First-principles data

crystal	space group	case	theory	remark	result	observed
silicon diselenide	Ibam	at the lattice parameters of SiS$_{2}$	DD-PBE0	-	calculated smallest direct gap 3.262 eV	-
Ti$_{3}$Sn	Cmcm	-	BEEF-vdW	-	average volume per atom 18.0 A^3/atom	-
Mo$_{2}$W$_{5}$	R$\bar{3}$m	-	PET-OMAD-S (machine-learned potential)	-	wavenumber of the lowest-lying optical phonon at the Brillouin zone centre (negative if imaginary) 129.4 1/cm	-
Ba2CoIr3Cu2	Pm	-	PBEsol	-	B$_{0}$ 89 GPa	-
Cu3Au-type Pt$_{3}$Sn	-	+1% (111) biaxial strain	HISS+SOC	-	density of electronic states g(E) within roughly 0.2 eV on either side of the Fermi level 0.259 states/eV per atom; avg. Fermi velocity v$_{F}$ 2.880 10⁵ m/s; strain energy per atom 3.299 meV per atom; direction-averaged in-plane stress σ$_{ip}$ (positive for tension) 3.219 GPa	-
PbCdSSe	P3m1	-	r2SCAN	-	hole eff. mass (directional harmonic avg.) 0.803 m_0	-
MgScPdCu	F$\bar{4}$3m	-	PBEsol	-	intrinsic resistivity at 300 K 12.1 μΩ-cm	-
TaWGeSi$_{3}$	P4mm	-0.8% (100) biaxial strain	r2SCAN	without LO-TO splitting	highest optical phonon frequency at Γ 397 1/cm	-
1T-TaS2	P-3m1	+2.4% biaxial strain in the (0001) plane, other dimensions held	rVV10	-	density of electronic states g(E) within roughly 0.2 eV on either side of the Fermi level 0.633 states/eV per atom; avg. Fermi velocity v$_{F}$ 4.456 10⁵ m/s; strain energy per atom 13.21 meV per atom; direction-averaged in-plane stress σ$_{ip}$ (positive for tension) 4.095 GPa	-
Si2Ge3C	Imm2	+0.5% biaxial strain in the (001) plane	MS-B86bl	-	density of electronic states g(E) within roughly 0.2 eV on either side of the Fermi level 0.024 states/eV per atom; strain energy per atom 0.574 meV per atom; direction-averaged in-plane stress σ$_{ip}$ (positive for tension) 1.011 GPa	-
TiSnPtTe$_{6}$	P3m1	-	r2SCAN	-	calculated E$_{gap}$ 0.00 eV	-
In$_{2}$GaAl$_{2}$P$_{5}$	I$\bar{4}$m2	strained +2.25% in shear between [110] and [001]	r2SCAN	without LO-TO splitting	highest optical phonon frequency at Γ 443 1/cm	-
Ba$_{2}$N$_{2}$H	C2/c	-	HISS	-	average volume per atom 20.7 A^3/atom	-
Lu$_{2}$SSe$_{2}$	Immm	-	r2SCAN	-	effective mass of electrons 0.38 m_0	-
Cs$_{2}$LiRhCl$_{6}$	P$\bar{3}$m1	-	r2SCAN	-	static relative permittivity 6.6	-
h-BN	P63/mmc	-	LDA	-	wavenumber of the lowest-lying optical phonon at the Brillouin zone centre (negative if imaginary) 53.13 1/cm	-
Mn$_{2}$FeSi	F$\bar{4}$3m	-	HSE06	not the ground state; doubtful	average volume per atom 14.1 A^3/atom	-
BeGePAs	Cc	-	PBEsol	doubtful	static relative permittivity 13.0	-
ordered AlP$_{0.8}$As$_{0.2}$	I$\bar{4}$m2	-2.4% [100] uniaxial strain	r2SCAN	-	strain energy per atom 5.269 meV per atom; applied uniaxial stress (σ > 0 for tension) -3.378 GPa	-
RbNaZn$_{2}$As$_{2}$	P$\bar{3}$m1	-	GAM	-	average volume per atom 27.3 A^3/atom	-
MgCd6Se6Te	R3m	-	PBEsol	-	effective mass of electrons 0.06 m_0	-
Ba2Fe2Rh2BiAs3	C2	-	MS-B86bl	-	average volume per atom 21.9 A^3/atom	-
Ag$_{2}$GaBSeS$_{3}$	P1	-	HSE06	-	calculated E$_{gap}$ 2.55 eV	-
Ga$_{3}$AlAsBi$_{3}$	Pmm2	-	vdW-DF3-opt2	-	calculated E$_{gap}$ 0.00 eV	-
cesium tribromide	R$\bar{3}$m	-	r2SCAN	-	static relative permittivity 7.9	-
ordered AuBr$_{0.5}$I$_{0.5}$	P4$_{2}$cm	-	HSE06+D3(BJ)	doubtful: it relaxed to a cell whose proportions differ from the given one's by over 8%	B$_{0}$ 19 GPa	-
gallium phosphide	I4/m	under an applied pressure of 1 GPa	PET-MAD-S 1.6 (machine-learned potential)	-	average volume per atom 18.1 A^3/atom	GaP (F-43m) at ambient pressure: volume = 20.24 Å³/atom (diffraction)
FrScS$_{2}$	P6$_{3}$/mmc	-	PBEsol	-	c$_{13}$ 27.79 GPa; c$_{33}$ 111.4 GPa; c$_{44}$ 28.48 GPa; ν$_{VRH}$ 0.251; longitudinal wave velocity of the polycrystalline aggregate 4.122 km s⁻¹; aggregate shear-wave velocity V$_{S}$ 2.376 km s⁻¹	-
TiRuGe	P63/mmc	-	LDA	doubtful: it includes the strain energy of another functional's geometry	formation enthalpy -0.59 eV/atom	-
MgZrPdGa	F$\bar{4}$3m	-	HSE06	-	density of electronic states g(E) within roughly 0.2 eV on either side of the Fermi level 0.342 states/eV per atom; avg. Fermi velocity v$_{F}$ 6.795 10⁵ m/s	-
RbInC$_{2}$O$_{6}$	R$\bar{3}$	-	DD-r2SCANH	-	calculated E$_{gap}$ 7.90 eV	-
K2SnHfTe2Se2	P2/m	-	r2SCAN	-	calculated E$_{gap}$ 0.27 eV	-